Computed values

ZnHgSn2As4 (space group I-4) | HSE06 | heat of formation -0.2 eV/atom
LiCd2AlSe4 (space group I-4) | SevenNet-l3i5 (machine-learned potential) | heat of formation -0.9 eV/atom
In5N3Sb2 (space group R-3m) | PET-OMat-S (machine-learned potential) | heat of formation 0.2 eV/atom
MgGeAs2 (space group I-42d) | PBEsol | heat of formation -0.2 eV/atom
Zr3In (space group #223) | HSE06 (remark: doubtful: it includes the strain energy of another functional's geometry) | heat of formation -0.2 eV/atom
AgZnInTe2Se (space group #1) | r2SCAN | heat of formation -0.5 eV/atom
MgAuPtAl (space group #216) | HSE06 (remark: doubtful: it includes the strain energy of another functional's geometry) | heat of formation -0.8 eV/atom
VPt5 (space group #123) | HSE06 | heat of formation -0.3 eV/atom
GeZr2C3 (space group #156) | MACE-MPA-0 (machine-learned potential) | heat of formation 0.1 eV/atom
Li3Zn (space group #123) | r2SCAN | heat of formation -0.1 eV/atom
ordered AuGaSe1.5Te0.5 (space group #5) | r2SCAN | heat of formation -0.4 eV/atom
ordered Sc0.5In0.5N (space group #156) | PBEsol | heat of formation -0.9 eV/atom
Mg3Hg4S5Se2 (space group #160) | SCAN+rVV10 | heat of formation -0.8 eV/atom
HfZr2Ga3Al6 (space group #69) | MACE-MPA-0 (machine-learned potential) | heat of formation -0.5 eV/atom
La2Ir2Ni (space group #71) | TM (remark: doubtful: it includes the strain energy of another functional's geometry) | heat of formation -0.5 eV/atom
BiSb3S4Br4 (space group #1) | rVV10 | heat of formation -0.7 eV/atom
LaPdGa (space group #44) | r2SCAN+SOC | heat of formation -0.9 eV/atom
Cu2CdSiTe3Se (space group Cm) | r2SCAN | heat of formation -0.3 eV/atom
CsHgZn3As3 (space group #25) | PET-OMAD-S (machine-learned potential) | heat of formation -0.2 eV/atom
Ca3Zn3BiSb2H3 (space group #146) | PET-MAD-S 1.6+D3(BJ) (machine-learned potential) | heat of formation -0.6 eV/atom
Ag2CaSnSe4 (space group #121) | r2SCAN+rVV10 | heat of formation -0.7 eV/atom
Cu2GeSe3 (space group #157) | vdW-DF2 | heat of formation -0.2 eV/atom; vs lab value: Cu2GeSe3 (Cc): formation enthalpy -173.9 kJ/mol (powder, 298 K, EMF with a solid Cu+ electrolyte)
NiAu2Cu (space group #47) | PBEsol (remark: doubtful: it relaxed to a cell whose proportions differ from the given one's by over 8%) | heat of formation 0.0 eV/atom
Pt3Ag5 (space group #166) | optB88-vdW | heat of formation 0.0 eV/atom